tetragonal CHf3N3V [I4mm, No. 107] was studied in MACE-MPA-0 (machine-learned potential), where its mean atomic volume equals 11.3 Å3/atom.

rhombohedral Al5N6Sc [R32, No. 155] was studied in DFT (LDA), where its mean atomic volume equals 10.1 Å3/atom.

Within DFT-PBE, HfTi2VSi4 [Pmm2] is found to have a mean atomic volume of 15.4 Å3/atom.

Within Tersoff (force field), monoclinic ordered Ge0.5625Si0.4375 [Pm, No. 6] ((100) in-plane biaxial strain of -2.4%) is found to have a mean atomic volume of 20.7 Å3/atom.

Within MACE-MPA-0 (machine-learned potential), monoclinic LaNaO6TiZr [P2/m, No. 10] is found to have a mean atomic volume of 12.9 Å3/atom.

Within DFT (LDA), TiC [P3m1] is found to have a mean atomic volume of 10.7 Å3/atom. In the lab, TiC (Fm-3m) shows a volume of 10.13 Å³/atom (diffraction).

Within DFT-r2SCAN, tetragonal Ge2LaNi2 [I4/mmm, No. 139] is found to have a mean atomic volume of 17.3 Å3/atom.

cubic tellurium (Te) [Pm-3m, No. 221] (uniaxial [110] strain of -1%) was studied in PET-OMat-S (machine-learned potential), where its mean atomic volume equals 32.8 Å3/atom. Measurements on unstrained Te (P3121) find a volume of 33.94 Å³/atom (diffraction).

Within PET-OMat-S (machine-learned potential), cubic perovskite strontium cobaltite ((001) in-plane biaxial strain of -0.8%) is found to have a mean atomic volume of 11.5 Å3/atom. Experimentally, unstrained SrCoO3 (Pm-3m) has a volume of 11.23 Å³/atom (diffraction).

Within rev-vdW-DF2, trigonal Ga2Ge2Se5 [P-3m1, No. 164] is found to have a mean atomic volume of 22.2 Å3/atom.

B2 AlCo [Pm-3m] was studied in PET-OMat-S (machine-learned potential), where its mean atomic volume equals 11.6 Å3/atom.

tetragonal Mg2N4SiSn [I-4, No. 82] (uniaxial [001] strain of +0.8%) was studied in DFT-PBE, where its mean atomic volume equals 12.5 Å3/atom.